## calcium selenate (001) [I4_1/a], 8.7 Å thick
DFT (PBE) results
theoretical smallest direct gap: 2.970 eV

## Ta2O5 [Cmmm], (010) surface, 19.5 Å film
DFT (PBE) results
theoretical smallest direct gap: 1.996 eV
lab value: bulk Ta2O5 (Amm2): band gap = 4.0 eV (powder, diffuse reflectance)

## NaLiGa2Te4 [I-4], (100) surface, 13.5 Å film
DFT (PBEsol) results
theoretical smallest direct gap: 1.514 eV

## Ba1 O6 Sr1 Ti1 Zr1 (100) [I-4], 11.4 Å thick
DFT (PBEsol) results
theoretical smallest direct gap: 2.903 eV

## titanium(IV) oxide [P3_121]
hybrid DFT (HSE06) results
theoretical smallest direct gap: 4.956 eV
lab value: TiO2 (anatase, I41/amd): smallest direct gap = 3.98 eV (experiment quoted from earlier work)

## monoclinic caustic soda (010), 10.1 Å thick
HSE06@PBE results
theoretical smallest direct gap: 4.385 eV

## InGa2Al2Sb5 [R3m], (11-20) surface, 4.4 Å film
DFT-LDA results
theoretical smallest direct gap: 1.363 eV

## 3R-molybdenum(IV) selenide
HSE06@PBE results
theoretical smallest direct gap: 1.963 eV
lab value: MoSe2 (P63/mmc): smallest direct gap = 1.54 eV (spectroscopic ellipsometry)

## ordered PbS0.5Te0.5 (11-20) [P3m1], 4.3 Å thick
GLLB-SC results
theoretical smallest direct gap: 2.331 eV

## InAl2NP2 [P3m1], (11-20) surface, 5.6 Å film
DFT (PBE) results
theoretical smallest direct gap: 0.720 eV

## monoclinic InSe [C2/m]
PBE+D3(BJ) results
theoretical smallest direct gap: 1.074 eV
lab value: InSe (rhombohedral, R3m): smallest direct gap = 1.35 eV

## marcasite-type FeSe2 [Pnnm]
DFT (PBEsol) results
theoretical smallest direct gap: 0.900 eV

## Hg2 S4 Se1 Zn3 (11-20) [R3m], 4.0 Å thick
DFT (PBEsol) results
theoretical smallest direct gap: 2.031 eV

## BiSb3Te6 [Cm], sheet, 2 layers
hybrid DFT (HSE06) results
theoretical smallest direct gap: 0.687 eV
lab value: bulk BiSb3Te6 (alloy, R-3m): band gap = 0.17 eV (FTIR absorption edge)

## wurtzite Si0.5Ge0.5 [P6_3mc]
PBE0@PBE results
theoretical smallest direct gap: 1.579 eV

## ordered Al0.5Ga0.5As (11-20) [P3m1], 8.0 Å thick
HSE06@PBE results
theoretical smallest direct gap: 2.328 eV

## N3 Sc2 Y1 (001) [Cmcm], 9.3 Å thick
B3LYP results
theoretical smallest direct gap: 1.697 eV

## Cl2 Nb1 S2 [C2/m]
HSE06@PBE results
theoretical smallest direct gap: 2.217 eV

## Ag1 Ba2 Sb1 (110) [Fm-3m], 11.6 Å thick
PW91 results
theoretical smallest direct gap: 0.405 eV

## ordered InSe0.5S0.5 [Pm], isolated sheet, 1-layer slab
HSE06@PBE results
theoretical smallest direct gap: 2.549 eV

## Al2 As5 B1 In2 (010) [Cm], 6.0 Å thick
HSE06@PBE results
theoretical smallest direct gap: 0.987 eV

## B1 O4 Sb1 (110) [I4_1/amd], 8.9 Å thick
DFT (PBEsol) results
theoretical smallest direct gap: 1.530 eV

## ordered Cd0.5Zn0.5S, slab model of the (11-20) surface, ~8 Å thick, indexed on the ordered crystal's axes
HSE06@PBE results
theoretical smallest direct gap: 3.217 eV

## Ba1 Li2 Si1 (100) [Pmmn], 9.3 Å thick
DFT (PBE) results
theoretical smallest direct gap: 0.520 eV

## antifluorite Li2S [Fm-3m]
DFT (r2SCAN) results
theoretical smallest direct gap: 4.958 eV

## InBPSb [P3m1], (11-20) surface, 3.9 Å film
DFT (PBEsol) results
theoretical smallest direct gap: 0.912 eV

## Ru1 Se1 Te1 [Pmn2_1]
hybrid DFT (HSE06) results
theoretical smallest direct gap: 1.623 eV

## Ge1 S2 Se2 Sn1 [Pm], isolated sheet, 2-layer-thick film
HSE06@PBE results
theoretical smallest direct gap: 0.921 eV

## ordered Zr0.5Ti0.5O2 [Pmma]
DFT (r2SCAN) results
theoretical smallest direct gap: 2.615 eV
lab value: Zr0.5Ti0.5O2 (alloy, Pbcn): band gap = 3.65 eV (diffuse reflectance at room temperature)

## InTe [P63/mmc], sheet, 3 layers
PBE+D3(BJ) results
theoretical smallest direct gap: 0.836 eV
lab value: InTe (P63/mmc): band gap = 2.1 eV (film, 1 layer, scanning tunnelling spectroscopy)

## ordered Mg0.5Cd0.5Se (10-10) [P6_3mc], 11.2 Å thick
HSE06@PBE results
theoretical smallest direct gap: 1.994 eV

## ordered Hf0.5Zr0.5O2 (110) [I4_1/a], 5.4 Å thick
HSE06@PBE results
theoretical smallest direct gap: 4.774 eV